Computed values

## TaCu3S2Te2 (Cmm2), +3% uniaxial strain along [010], other dimensions held
HSE06 results
computed energy gap: 1.9 eV

## In3GaBi4 (P-4m2)
PBEsol results
computed energy gap: 0.0 eV

## Zn5Ge (C2/m)
HSE06 results
computed energy gap: 0.0 eV

## AlRuY2 (P4/mmm)
vdW-DF-cx results
computed energy gap: 0.0 eV

## trimanganese silicide (Fm-3m)
WC results
remark: doubtful
computed energy gap: 0.0 eV
experiment: band gap = 0 eV (a metal, no gap)

## HfSc2O2 (Immm)
HSE06 results
computed energy gap: 0.0 eV

## PtBiTe (Pmn21), +2.4% uniaxial strain along [001]
PBEsol results
computed energy gap: 0.0 eV
experiment: unstrained PtBiTe (pyrite type): band gap = 0 eV (a metal, no gap)

## Y2In2Se5S (Cm), -4.5% uniaxial strain along [001], other dimensions held
rVV10 results
computed energy gap: 0.4 eV

## Cd3Mg2S4Te (R3m)
PBEsol+U results
computed energy gap: 0.4 eV

## InPd2Sr (P6_3/mmc), -1% uniaxial strain along [11-20]
HSEsol results
computed energy gap: 0.0 eV

## cubic Laves phase Co2Nb, +3% uniaxial strain along [111]
r2SCAN results
computed energy gap: 0.0 eV
experiment: unstrained Co2Nb (MgCu2 type, Fd-3m): band gap = 0 eV (a metal, no gap)

## YRbSe2 (R-3m), on the lattice of RbScSe2
DD-PBE0 results
computed energy gap: 2.6 eV

## Ga4InP2As3 (R3m), at 1 GPa
DD-r2SCANH results
computed energy gap: 1.6 eV

## chalcopyrite ZnGeSb2, +3% biaxial strain in the (001) plane, other dimensions held
r2SCAN results
computed energy gap: 0.0 eV

## MgGa2GeN4 (I-42m), -1.5% uniaxial strain along [001]
HSE06 results
computed energy gap: 3.4 eV

## Sn2GeSTe2 (P3m1), at 2 GPa
TASK results
computed energy gap: 0.5 eV

## ordered Sc0.75In0.25N (Pm-3m), at 1.5 GPa
GW (G0W0@HSE06) results
computed energy gap: 1.2 eV

## Rb4SiCN4 (C2/m)
HSE06 results
computed energy gap: 2.2 eV

## AlHf2TaB8 (P6/mmm), on the lattice of TaNb2AlB8
HISS+SOC results
computed energy gap: 0.0 eV

## ordered Mg0.5Zn0.5O (P-3m1), +1% uniaxial strain along [0001], other dimensions held
r2SCAN results
computed energy gap: 2.5 eV
experiment: Mg0.5Zn0.5O (alloy): band gap = 4.5 eV (film)

## Al2TaTi5C4 (P3m1)
r2SCAN results
computed energy gap: 0.0 eV

## Al5GaN5Sb (P3m1)
HSE06 results
computed energy gap: 0.0 eV

## TaTi2Ge (Fm-3m), on the lattice of Ti2TaSn
HSE12 results
computed energy gap: 0.0 eV

## ordered GaAs0.75P0.25 (P-43m)
HSE06 results
computed energy gap: 1.7 eV
experiment: GaAs0.75P0.25 (alloy, F-43m): band gap = 1.72 eV (film, photoluminescence)